Simulation summary

r2SCAN+D3 run on ZrSb3 [P2_1/m] finished: volumetric mass density = 7.41 g/cc, ΔE vs. competing phases = 74 meV per atom, density of states at the Fermi level = 0.28 per eV per atom
HSE06 run on Sc4Nb4F27 [I4/mmm] finished: computed band gap = 0.00 eV
r²SCAN run on Rh2AlSi2 [P-3m1] finished: cell volume per atom = 14.4 Å³/atom
HSE06 run on K2Na2Hg3MoS8 [P2] finished: computed lowest direct bandgap = 1.98 eV
r2SCAN+rVV10 run on Mn4GaSe4S4 [F-43m] finished: cell volume per atom = 20.3 Å³/atom
r²SCAN run on Hf3GaN [Cmcm] finished: shear elastic modulus = 105 GPa, Young's modulus = 261 GPa
r²SCAN run on A15 triniobium germanide finished: cell volume per atom = 17.0 Å³/atom [measured: volume 17.25 Å³/atom (diffraction)]
r²SCAN run on Ag7RhP8N16 [P2], (100) slab (remark: may be polar) finished: specific surface energy = 1.48 J/m2
revTPSS run on V8Si8As7Te [P4mm] finished: cell volume per atom = 14.3 Å³/atom
r²SCAN run on CaPdAl6 [P4/mmm] finished: net spin moment = 0.00 Bohr magnetons per atom
r²SCAN run on Pt3In5 [P4/nmm] finished: enthalpy of formation = -0.58 eV atom⁻¹
r2SCAN+rVV10 run on MgZnGa2Al2Te2Se6 [P3m1] finished: volumetric mass density = 4.76 g/cc, cohesive energy (E_coh) = 3.54 eV atom⁻¹, density of states at the Fermi level = 0.045 per eV per atom
r2SCAN+U run on V2MoO7 [P-1] finished: shear elastic modulus = 65 GPa, Young's modulus = 172 GPa
r²SCAN run on Ca2HfZrO6 [P2_1/c] finished: computed lowest direct bandgap = 4.72 eV
r²SCAN run on Hf16O31Te [P1] finished: enthalpy of formation = -3.60 eV atom⁻¹
r²SCAN run on Mg3BN3 (magnesium boronitride) [P4/mmm] finished: electronic part of the relative permittivity at the r²SCAN level = 4.65